{"formula": "manganese germanide Mn2Ge", "sg": "P6_3/mmc, #194", "xc": "MS2", "magnetization M [Bohr magnetons per atom]": 1.24}
{"formula": "Hf4NbFe5", "sg": "P4/mmm", "case": "spins ferromagnetic", "xc": "BLYP", "magnetization M [Bohr magnetons per atom]": 0.12}
{"formula": "sodium silver bismuth sulfide Na2AgBiS4", "sg": "P-42c, #112", "case": "ordered P-4 structure with 67% unlike-atom pairs", "xc": "DFT-r2SCAN", "E_f [eV/atom]": -0.52}
{"formula": "Sc4RhPt2Pd intermetallic", "sg": "R-3m, #166", "xc": "MACE-MPA-0 (machine-learned potential)", "volume per atom [Å³ per atom]": 17.7}
{"formula": "dicobalt boride", "sg": "Fddd, #70", "xc": "OFR2", "density of states within about 0.4 eV of the Fermi energy [states/eV per atom]": 0.893, "spin polarization near EF [%]": -46.48, "largest local spin magnetic moment μ_spin [Bohr magnetons]": 1.177, "lab value": "Co2B (I4/mcm): ordered moment = 0.764 μB (for Co, saturation magnetization)"}
{"formula": "hafnium ruthenium germanide HfRuGe", "sg": "P-62m, #189", "xc": "PET-OMat-S (machine-learned potential)", "E_f [eV/atom]": -0.73}
{"formula": "Pt4Cd3Al", "sg": "I4/mmm", "xc": "DFT-r2SCAN", "E_f [eV/atom]": -0.55}
{"formula": "barium zirconium titanium oxide Ba3ZrTi2O9", "sg": "Pmm2, #25", "case": "+2% (010) biaxial strain", "xc": "DFT-HSE06", "computed band gap [eV]": 3.60}
{"formula": "Ba2MnO3", "sg": "P-3m1", "case": "at 4 GPa", "xc": "DFT-HSE06", "magnetization M [Bohr magnetons per atom]": 0.83}
{"formula": "C4H10N2O2", "sg": "Pnma", "case": "+1.6% biaxial strain in the (100) plane", "xc": "HSE06+D3", "computed minimum direct energy gap [eV]": 6.117, "hole effective mass (harmonic mean over directions) [m_e]": 3.553, "strain energy per atom [meV per atom]": 0.507, "avg. in-plane stress (+ = tension) [GPa]": 0.779}
{"formula": "CdAg2SiS2Se2", "sg": "C2, #5", "case": "-0.8% (001) biaxial strain", "xc": "DFT-r2SCAN", "me* [m_e]": 0.17}
{"formula": "CoNi12Au3 intermetallic", "sg": "P4/mmm, #123", "xc": "PET-OMat-S (machine-learned potential)", "E_f [eV/atom]": 0.06}
{"formula": "Ti4RhCu intermetallic", "sg": "Cmmm, #65", "xc": "DFT-r2SCAN", "calculated density [g/cm^3]": 6.488, "mean NN distance [Å]": 2.674, "lattice parameter a [Å]": 4.292, "length of lattice vector b [Å]": 9.955, "c-axis lattice parameter [Å]": 4.288, "average of the 13 shortest interatomic distances from the Ti site [Å]": 2.860}
{"formula": "strontium gold phosphide SrAuP", "sg": "P-6m2, #187", "xc": "DFT-PBEsol", "computed band gap [eV]": 0.00}
{"formula": "AuTaS3", "sg": "Cmcm", "case": "at 4 GPa", "xc": "DFT-r2SCAN", "density of states within about 0.2 eV of the Fermi energy [states/eV per atom]": 0.035}
{"formula": "SnAl2SrBa2O9", "sg": "P-3m1, #164", "case": "+0.75% (0001) biaxial strain", "xc": "DFT-PBEsol", "density of states within about 0.4 eV of the Fermi energy [states/eV per atom]": 0.701, "strain energy per atom [meV per atom]": 1.050, "avg. in-plane stress (+ = tension) [GPa]": 2.129}